Calculated properties

Within DFT (PBEsol), ordered Ta0.5Nb0.5Mo in P4/mmm (remark: without LO-TO splitting) is found to have a top zone-centre optical mode of 262 cm⁻¹.
Within SevenNet-l3i5+D3(BJ) (machine-learned potential), Ruddlesden-Popper ZrBa2O4 ((001) biaxial strain, ε = -1.5%) (remark: without LO-TO splitting) is found to have a top zone-centre optical mode of 558 cm⁻¹.
ZnVCaF6 in P312 ((0001) biaxial strain, ε = +3.6%) was studied in CAM-B3LYP (remark: without LO-TO splitting), where its top zone-centre optical mode equals 437 cm⁻¹.
Within DFT (PBEsol), Ga3AlSb4 in Amm2 (+2.4% uniaxial strain along [001], other dimensions held) (remark: without LO-TO splitting) is found to have a top zone-centre optical mode of 310 cm⁻¹.
ZrHfCa2Sb4 in P2/m was studied in HISS (remark: without LO-TO splitting), where its top zone-centre optical mode equals 205 cm⁻¹.
LaPd5Al2 in I4/mmm was studied in DFT (PBEsol) (remark: without LO-TO splitting), where its top zone-centre optical mode equals 331 cm⁻¹.
Within HSE06 hybrid DFT, TiSe in P6_3/mmc (+1% uniaxial deformation along [0001], cell otherwise fixed) (remark: without LO-TO splitting) is found to have a top zone-centre optical mode of 270 cm⁻¹.
Within DFT-LDA, rock-salt PbTe (remark: without LO-TO splitting) is found to have a top zone-centre optical mode of 53 cm⁻¹. Experiment gives PbTe (Fm-3m) a highest zone-centre phonon of 18 cm⁻¹ (rock salt, 5 K, optical spectroscopy).
ordered Sn0.1Ge0.3Si0.6 in I-4m2 was studied in optB88-vdW (remark: without LO-TO splitting), where its top zone-centre optical mode equals 448 cm⁻¹.
Within BEEF-vdW, BaNa2S2 in I4/mmm (remark: without LO-TO splitting) is found to have a top zone-centre optical mode of 252 cm⁻¹.
Within r2SCAN meta-GGA, Cu8Ag in I4/mmm (remark: without LO-TO splitting) is found to have a top zone-centre optical mode of 230 cm⁻¹.
Within r2SCAN meta-GGA, Rb2Li2PbO4 in C2/m (remark: without LO-TO splitting) is found to have a top zone-centre optical mode of 583 cm⁻¹.
CdCu2GeSTe3 in Cm was studied in DFT (PBEsol) (remark: without LO-TO splitting), where its top zone-centre optical mode equals 310 cm⁻¹.
Within r2SCAN meta-GGA, Al2GaInN4 in I-4 ((001) biaxial strain, ε = -1.5%) (remark: without LO-TO splitting) is found to have a top zone-centre optical mode of 735 cm⁻¹.
Within HSE06 hybrid DFT, PtBa4P in P2/m (remark: without LO-TO splitting) is found to have a top zone-centre optical mode of 206 cm⁻¹.
Ba4SSe3 in P4/mmm was studied in PET-OMAD-S (machine-learned potential) (remark: without LO-TO splitting), where its top zone-centre optical mode equals 190 cm⁻¹.
ordered Al0.25Ga0.75O in C2 was studied in DFT (PBEsol) (remark: without LO-TO splitting), where its top zone-centre optical mode equals 669 cm⁻¹.
cubic antiperovskite SnCa3O ((111) biaxial strain, ε = -0.75%) was studied in DFT (PBEsol) (remark: without LO-TO splitting), where its top zone-centre optical mode equals 304 cm⁻¹.
HfSeH2 in R3m ((0001) biaxial strain, ε = -0.75%) was studied in DFT (PBEsol) (remark: without LO-TO splitting), where its top zone-centre optical mode equals 1429 cm⁻¹.
Within r2SCAN+rVV10, ZrV2S4Se2 in P-3m1 (-2.25% biaxial strain in the (0001) plane) (remark: without LO-TO splitting) is found to have a top zone-centre optical mode of 398 cm⁻¹.
Sn2La2Te in R-3m was studied in PET-OMat-S (machine-learned potential) (remark: without LO-TO splitting), where its top zone-centre optical mode equals 155 cm⁻¹.
Within rVV10, PtSn2S3Se3 in Cm ((001) biaxial strain, ε = -1%) (remark: without LO-TO splitting) is found to have a top zone-centre optical mode of 305 cm⁻¹.
Within r2SCAN meta-GGA, Pb3SnSe4 in R-3m (remark: without LO-TO splitting) is found to have a top zone-centre optical mode of 156 cm⁻¹.
Within DFT (PBEsol), NiGaAs in P4/nmm (remark: without LO-TO splitting) is found to have a top zone-centre optical mode of 249 cm⁻¹.